Compound & Space group & Case & Functional & Result & measured \\
\hline
hexagonal Ti2Hf3B8N & P-6m2 & - & r2SCAN & resistivity ρ at 300 K 11.4 uOhm cm & - \\
tetragonal WSiTe & P4/nmm & - & r2SCAN+D4 & B_0 67 GPa & - \\
rhombohedral W6AlO15F6 & R-3 & - & r2SCAN & atomic volume 13.8 Å³/atom & - \\
orthorhombic Bi2RbCs & P2_12_12_1 & - & HSE06 & theoretical direct gap E_g^dir 0.65 eV; theoretical band gap with SOC 0.36 eV & - \\
thallium(I) nitrate-III & Pnma & - & r2SCAN & crystal density 5.85 g/cm3; formation energy ΔE_cp relative to the most competing phases 5 meV/atom; E_coh 3.64 eV per atom & density 5.5 g/cm³ \\
K2LiVO4 & P21/c & temperature: 300 & Boltzmann equation in r2SCAN & Tr(κ_L)/3 (r2SCAN, T = 300 K) 0.78 W m-1 K-1; lowest directional κ_L at 300 K (r2SCAN, phonon BTE) 0.61 W m-1 K-1; κ_L,max/κ_L,min at 300 K (r2SCAN, BTE) 1.42; mean phonon Γ/ω at 300 K (r2SCAN BTE) 7.60 %; fraction of the phonon thermal conductivity carried by interband tunneling at 300 K (r2SCAN BTE) 53.00 % & - \\
rhombohedral BeLu6I12 & R-3 & - & r2SCAN & magnetic moment 0.00 μB/atom & - \\
tetragonal Ag4Sc & I4/m & - & r2SCAN & atomic volume 17.8 Å³/atom & volume 17.58 Å³/atom (diffraction) \\
triclinic Al3GaZn12Sb8Te10 & P1 & - & r2SCAN+rVV10 & crystal density 5.33 g/cm3; formation energy ΔE_cp relative to the most competing phases 39 meV/atom; E_coh 2.75 eV per atom & - \\
rhombohedral barium hexafluoronickelate(IV) & R-3m & - & r2SCAN+rVV10 & magnetic moment 0.00 μB/atom & - \\
monoclinic GaKTe2 & C2 & - & r2SCAN+rVV10 with the gap of HSE06, with independent particles & film k at 248 nm 1.44; film refractive index at 248 nm 2.86 & - \\
rhombohedral Zn2CuLuTe4 & R3m & - & r2SCAN+rVV10 & crystal density 6.49 g/cm3; formation energy ΔE_cp relative to the most competing phases 95 meV/atom; E_coh 3.43 eV per atom & - \\
tetragonal Al4Co8FeSc3 & I4/mmm & - & PBEsol & atomic volume 12.4 Å³/atom & - \\
orthorhombic platinum(II) bromide & Pnnm & - & r2SCAN & crystal density 6.18 g/cm3; formation energy ΔE_cp relative to the most competing phases 53 meV/atom; E_coh 3.05 eV per atom & PtBr2 (phase not stated): density 6.65 g/cm³ (298 K), cohesive energy 2.96 eV per atom (heats of formation) \\
monoclinic BaSiO2CN2 & Cm & - & PBE0 & theoretical band-gap energy 6.16 eV & - \\
cubic InPtZrLi & F-43m & - & HSE06 & theoretical direct gap E_g^dir 2.11 eV & - \\